Simulation summary

InLuBa2O5 (No. 8) by DFT-r2SCAN → enthalpy of formation -2.82 eV atom⁻¹
tetragonal InTe (I4/mcm) by DFT (LDA) → enthalpy of formation -0.24 eV atom⁻¹; vs measured: formation enthalpy = -17.2 kcal/mol (298 K)
gamma-indium monoselenide, Ni replacing In (NiIn) (site 2 of 2), 1 out of 14 by DSH → calculated largest spacing between adjacent energy levels near the Fermi level 2.250 eV, max. atomic spin moment ms 1.708 μ_B; vs measured: undoped InSe (R3m): band gap = 1.35 eV (at an unstated temperature, from exciton peaks in transmission)
Pd2ZrSi2 (No. 36), (010) face, 22.4-Å-thick slab by DFT-r2SCAN → DOS near EF (about ±0.2 eV) 0.425 states/eV per atom
W2Hf2C3Si (No. 194), P replacing C (PC) (next to 6 W), 5.56% P doping by DFT-r2SCAN → a-axis length 3.197 angstrom, lattice constant c 23.43 angstrom, average bond length at the dopant site (6 nearest neighbors) 2.479 angstrom, relative change in volume per atom 1.950 %
ordered Cd0.8Zn0.2S (No. 160), (11-20) face, 6.1-Å-thick slab by DFT (LDA) (remark: doubtful: it includes the strain energy of another functional's geometry) → specific surface energy 0.60 J m⁻²
Sn2Cu4AgPd (No. 6) by SG4 → DOS near EF (about ±0.4 eV) 0.313 states/eV per atom
CrLiCs2Br6 (No. 164) by DFT-PBEsol → softest optical mode frequency at q = 0 (negative if unstable) 37.18 cm-1
ZrHfCS (No. 186), Br replacing S (BrS), 1 out of 8 by BEEF-vdW → DOS near EF (about ±0.4 eV) 0.265 states/eV per atom
Ir2Ti3Si3 (No. 63), neutral Ti vacancy (VTi) (10-fold site), 48-atom simulation cell by r²SCAN+SOC → DOS near EF (about ±0.4 eV) 0.621 states/eV per atom
SnZr3O8 (No. 215) by MACE-MPA-0 (machine-learned potential) → longitudinal sound speed in the polycrystalline material 6.743 km s⁻¹, aggregate shear-wave velocity VS 2.700 km s⁻¹, elastic Debye temperature θD 401.2 K
Ni2Ru3Fe3Co8 (No. 42) by SevenNet-l3i5 (machine-learned potential) (remark: doubtful: the cell and its end members may not have kept one structure) → mixing enthalpy with respect to P-4m2 Co4Fe3Ni and P-4m2 Co4Ru3Ni 13.18 meV/atom
Ga2CuBa (No. 63), (001) face, 3.5-Å-thick slab by DFT-HSE06 → calculated band-gap energy 0.00 eV
BiCaO2Cl (No. 11), (110) face, 10.2-Å-thick slab by DFT (LDA) → EA 3.42 eV
U2O2Te (No. 139) by vdW-DF2 (remark: doubtful) → DOS near EF (about ±0.2 eV) 1.618 states/eV per atom, spin polarization around the Fermi energy 96.64 %
Sr4N2BrI (R-3m), neutral Sr interstitial, 32-atom cell by B1WC → calculated largest spacing between adjacent energy levels near the Fermi level 1.752 eV, calculated gap between the highest occupied and lowest unoccupied levels 0.000 eV, net spin magnetic moment per cell 2 μ_B, max. atomic spin moment ms 0.246 μ_B
AlBN2 (No. 115), (100) face, 7.0-Å-thick slab by TASK → calculated minimum vertical band gap 3.744 eV
B2AsP (No. 115), neutral As vacancy (VAs), 32-atom simulation cell by PBEsol+D3 (remark: doubtful: the moment doesn't fit the electron count, so bands are partly filled on this k-mesh) → net spin magnetic moment per cell 0.877 μ_B, max. atomic spin moment ms 0.159 μ_B
Li2PbF6 (R3), Mn substituting for Li (site 1 of 2), 1 in 8 by DFT-PBEsol → substitution energy E_sub 0.79 eV
Sr2LaTaO6 (P21/c), neutral Ta-on-La antisite, 40-atom cell by DFT-PBEsol (remark: doubtful: the moment doesn't fit the electron count, so bands are partly filled on this k-mesh) → net spin magnetic moment per cell 0.826 μ_B, max. atomic spin moment ms 0.215 μ_B
Al3GaInY2N7 (No. 8) by DFT-HSE06 → V/N 13.1 A^3/atom
Zr3Hf2C2N3 (No. 8), neutral C vacancy (VC) (next to 6 Zr), 30-atom supercell, elemental reference states by r²SCAN+SOC (remark: doubtful: it includes the strain energy of another functional's geometry) → energy of formation 1.96 eV
RuBaP (No. 129) by DFT-r2SCAN → V/N 27.4 A^3/atom
CuAg3Zn2Ge2Se8 (C2) by PBE0 (remark: doubtful: it includes the strain energy of another functional's geometry) → mixing enthalpy with respect to I-42m Ag2ZnGeSe4 and I-42m Cu2ZnGeSe4 8.278 meV/atom